Simulation summary

MgZn2-type BaMg<sub>2</sub> was studied in r2SCAN+rVV10, where its formation energy per atom equals -0.10 eV per atom. As measured, BaMg2 (P63/mmc) has a formation enthalpy of -6.4 kJ/mol (MgZn2 type (C14), 298 K).
Within r²SCAN, a (112)-oriented surface of TaPd<sub>6</sub>Ag (P4/mmm, #123) is found to have a surface energy per unit area of 1.65 J/m².
The (001) surface of Li4OBr2 (I4/mmm) was studied in r2SCAN+D4, where its VBM depth below vacuum equals 6.24 eV.
Within a search for surface states (r2SCAN+rVV10), Sc<sub>3</sub>InS<sub>6</sub> (R3, #146) (remark: a learned potential puts a cut that couldn't be used 0.38 J/m² lower) is found to have a calculated in-gap extent of unoccupied surface states below the bulk CBM of 0.00 eV, a calculated energy by which filled surface states extend into the bandgap of 0.31 eV and a calculated total in-gap energy width of surface states of 0.31 eV.
KTlCO<sub>3</sub> (C2/m, #12) was studied in r2SCAN+rVV10, where its formation energy per atom equals -1.57 eV per atom.
Within r2SCAN+U, Ni<sub>2</sub>FeO<sub>2</sub>(BO<sub>3</sub>) (Pbam, #55) is found to have a shear modulus of 83 GPa and an E of 218 GPa.
PmAgSb<sub>2</sub> (P4/nmm, #129) was studied in r2SCAN+rVV10, where its formation energy per atom equals -0.79 eV per atom.
Within r²SCAN, half-Heusler ZrRuTe is found to have a formation energy per atom of -0.83 eV per atom.
Sc2BC2 (I4/mmm) was studied in a learned potential, at 300 K with vibrations, on a structure that the potential relaxed and DFT didn't, where its MLIP atomic volume at 300 K with phonon contributions equals 11.84 Å³/atom.
Within r2SCAN+rVV10, MgSO<sub>4</sub> (Cmcm, #63) (remark: with most of the surface rearranged) is found to have an equilibrium crystal shape (ECS) elongation of 1.01, an equilibrium morphology flatness of 1.606, an area fraction of the dominant facet family in the Wulff shape of 82 %, a mean specific surface energy of the Wulff polyhedron of 0.68 J/m², a formation energy E<sub>f</sub> of 5 nm NPs of -2.109 eV per atom and a Wadell sphericity of the Wulff polyhedron of 0.84.
Within HSE06, weberite-type La<sub>3</sub>TaO<sub>7</sub> is found to have a calculated direct band gap of 5.08 eV and a calculated energy gap including spin-orbit interaction of 4.97 eV. Experiment gives it a band gap of 4.6 eV (orthorhombic weberite).
Y3Mg2Tl (P-3m1) was studied in r²SCAN, where its formation energy per atom equals -0.26 eV per atom.
Within r2SCAN+rVV10, Co<sub>2</sub>TaTe<sub>2</sub> (Pnma, #62) is found to have a calculated electronic band gap of 0.00 eV.
Ba<sub>9</sub>Y<sub>2</sub>Si<sub>6</sub>O<sub>24</sub> (R-3, #148) was studied in r²SCAN, where its shear modulus equals 48 GPa and its E equals 120 GPa.
Within r²SCAN, YZrNi<sub>2</sub> (P2<sub>1</sub>/m, #11) is found to have a bulk modulus of 106 GPa.
The (001) surface of Zr3Te2 (I4/mmm) was studied in r2SCAN+rVV10, where its work function φ equals 4.21 eV.
Within r²SCAN, YbB<sub>12</sub> (Fm-3m, #225) is found to have a maximum atomic magnetic moment μ<sub>max</sub> of 0.31 μB, a saturation magnetization of 0.00 T, a magnitude of the spin polarization at the Fermi level of 0.00 % and an energy by which FM order is favored over the best competing order of -5 meV per magnetic atom.
Within r²SCAN, a (110)-oriented surface of Fe<sub>11</sub>Co<sub>5</sub> (P4/mmm, #123) is found to have a meta-GGA (r2SCAN) adsorption energy for *H of -0.73 eV, a meta-GGA (r2SCAN) adsorption energy for *S of -2.65 eV and a difference in adsorption energies (H minus S) at the r²SCAN level of 1.91 eV.
Within HSE06+D3, Nd<sub>3</sub>Au<sub>3</sub>Bi<sub>4</sub> (I-43d, #220) (remark: 4f levels left out) is found to have a calculated direct band gap of 0.90 eV.
VMnGa<sub>5</sub> (Cmmm, #65) was studied in r²SCAN, where its magnetization M equals 0.42 μB per atom.
Ca<sub>3</sub>Ag<sub>2</sub>Zn<sub>2</sub>P<sub>4</sub> (P-3m1, #164) was studied in r2SCAN+rVV10, where its formation energy per atom equals -0.82 eV per atom.
AgHg<sub>2</sub>GaS<sub>4</sub> (Pmn2<sub>1</sub>, #31) was studied in r2SCAN+rVV10, where its calculated electronic band gap equals 0.62 eV.
tetragonal double perovskite Sr<sub>2</sub>GaSbO<sub>6</sub> was studied in HSE06, where its calculated electronic band gap equals 3.24 eV. Measurements on Sr2GaSbO6 (I4/m) find a band gap of 3.52 eV (powder, 295 K, diffuse reflectance).
Sc2In4O9 (P-3c1) was studied in r²SCAN, where its ion-clamped dielectric constant (r²SCAN) equals 4.33.
HoAgTe<sub>2</sub> (P-42<sub>1</sub>m, #113) was studied in HSE06 (remark: without spin-orbit coupling), where its hole Fermi surface complexity factor (HSE06) equals 1.0, its minimum effective mass of holes over all directions at the HSE06 level equals 0.34 mₑ, its HSE06 hole effective mass along the heaviest direction equals 0.45 mₑ, its HSE06 minimum direct VB1–VB2 splitting near the VBM equals 0.16 eV, its assured hole Fermi surface complexity factor (HSE06) equals 1.0 and its assured hole DOS mass m<sub>dh</sub> calculated with the HSE06 hybrid functional equals 0.39 mₑ.
Within HSE06, ordered Sc<sub>0.25</sub>Al<sub>0.75</sub>N (Amm2, #38) is found to have a calculated electronic band gap of 4.12 eV.
Within r²SCAN, a (015)-oriented surface of Mo<sub>3</sub>Mn<sub>3</sub>B<sub>8</sub> (Pmm2, #25) is found to have a surface energy per unit area of 2.23 J/m².
Within r2SCAN+U, at the ground state's structure, Na<sub>3</sub>GdI<sub>3</sub>Cl<sub>3</sub> (R3, #146) is found to have a predicted Ce³⁺ 5d level position below the host CBM of 0.73 eV.
ferrobustamite (Ca<sub>5</sub>FeSi<sub>6</sub>O<sub>18</sub>) was studied in HSE06, where its calculated electronic band gap equals 3.97 eV.
TiV<sub>2</sub>O<sub>4</sub> (Fd-3m, #227) was studied in r2SCAN+U, where its magnetization M equals 0.00 μB per atom.
Within r2SCAN+rVV10, for its lowest face, HfSn (P213) is found to have a surface energy γ of 1.41 J/m² and a work function of 4.53 eV.
Within r²SCAN, Ca3BN3 (P4/mmm) is found to have a donor level depth E<sub>C</sub> − E<sub>D</sub> (hydrogenic model) of 28.7 meV, an effective Bohr radius of a hydrogenic donor of 15.8 Å and an effective static dielectric constant seen by a point charge of 15.7.